hybrid DFT (HSE06) predicts that Ga3Al3P2Sb4 (P3m1) (+1.5% uniaxial strain along [11-20]) has a computed energy gap of 0.15 eV.

DD-RSH-CAM gives AsHSr (P2₁/m) (+1.6% biaxial strain in the (010) plane, other dimensions held) a computed energy gap of 1.52 eV.

SCAN gives Mg₂S₃SeZn₂ (P3m1) a computed energy gap of 2.43 eV.

hybrid DFT (HSE06) gives AgGeTaO5 (C2/c) a computed energy gap of 3.96 eV.

DFT (LDA) gives As₄Hg₂SiSn (I4̄) (+1% biaxial strain in the (001) plane) a computed energy gap of 0.00 eV.

DFT (PBEsol) predicts that PdIn (Pm-3m) (+1% biaxial strain in the (111) plane) has a computed energy gap of 0.00 eV. As measured, unstrained PdIn (B2, Pm-3m) has a band gap of 0 eV (a metal, no gap).

hybrid DFT (HSE06) predicts that GaInLi₂Se₄ (I4̄) (+2% uniaxial strain along [001]) has a computed energy gap of 2.85 eV.

DFT (PBEsol) predicts that Cd₂Se₃Zn (P3m1) has a computed energy gap of 0.54 eV. Experiment gives Cd2Se3Zn (alloy, P63mc) a band gap of 1.99 eV (295 K, photoluminescence).

optB88-vdW predicts that NbSeSnTe₃ (P3m1) has a computed energy gap of 0.00 eV.

sX-LDA gives CInOSc (R3̄m) a computed energy gap of 0.23 eV.

rSCAN predicts that Sc2Ge2Te7 (C2/m) has a computed energy gap of 0.00 eV.

HISS predicts that Mg3Sc4Al (P4/mmm) has a computed energy gap of 0.00 eV.